DFT results

- sodium beryllium fluoroborate (NaBe2(BO3)F2) [#155]: r2SCAN average volume per atom 10.1 Å³/atom; vs experiment: NaBe2(BO3)F2 (C2): volume = 10.66 Å³/atom (diffraction)
- ReB2C [#12]: r2SCAN average volume per atom 9.1 Å³/atom
- KHS [P21/m]: rev-vdW-DF2 net spin moment 0.00 μ_B/atom
- BaAlSi [#187]: r2SCAN+rVV10 mass per unit volume 3.86 g/cm^3, decomposition energy (negative if stable) -35 meV/atom, cohesive energy of the solid 4.08 eV/atom, DOS(EF) 0.46 per eV per atom